{"compound": "Zn11I2O18", "space_group": "P-3", "method": "r2SCAN meta-GGA", "formation energy [eV per atom]": -1.14}
{"compound": "Ag2Cu2MgCdSi2Te8", "space_group": "P1", "system": "carriers: holes", "method": "HSE06 with spin-orbit coupling where it matters, at 300 K", "density-of-states mass of the holes in HSE06 [mₑ]": 0.46}
{"compound": "LaGe", "space_group": "No. 189", "method": "a learned potential, on a structure that the potential relaxed and DFT didn't", "volume by a learned potential, on a structure that it relaxed and DFT didn't [Å³ per atom]": 29.68, "formation energy by a learned potential, on a structure that it relaxed and DFT didn't [eV per atom]": -0.838, "energy above rivals by a learned potential, on a structure that it relaxed and DFT didn't [meV per atom]": 80, "lab value": "LaGe (Cmcm): volume 26.46 Å³/atom (diffraction)"}
{"compound": "Fe2Ge", "space_group": "No. 57", "method": "r2SCAN meta-GGA", "magnetic moment [μB per atom]": 1.66}